Calculated properties

Task: estimate the PET-OMAD-S (machine-learned potential) result for AlP (P4₂/mnm).
Answer: mean atomic volume 21.4 A^3/atom

Task: estimate the rigid-ion Morse (force field) result for Ca₃Mn₂O₅ (Immm) (remark: doubtful: it relaxed to a cell whose proportions differ from the given one's by over 8%).
Answer: mean atomic volume 13.1 A^3/atom

Task: estimate the GGA-PBEsol result for Al₃PAsSb (C222) (uniaxially strained by -1% along [010]).
Answer: mean atomic volume 23.9 A^3/atom

Task: estimate the PET-OMat-S (machine-learned potential) result for Li₂CaLa₃Co₃Cu₃ (C2).
Answer: mean atomic volume 20.4 A^3/atom

Q: What does r²SCAN give for CsRbGeBr₃Cl (I4mm)?
A: The mean atomic volume is 37.2 A^3/atom.

Q: What does r2SCAN+rVV10 give for LuNi4Ge (F-43m)?
A: The mean atomic volume is 13.0 A^3/atom.

In the lab, unstrained GaN (P63mc) shows a volume of 11.52 Å³/atom (diffraction).
Q: What does WC give for zinc-blende GaN (F-43m) (+1.5% uniaxial strain along [111])?
A: The mean atomic volume is 11.5 A^3/atom.

Q: What does MS-B86bl give for SrCu₂Al₃ (P6/mmm)?
A: The mean atomic volume is 18.2 A^3/atom.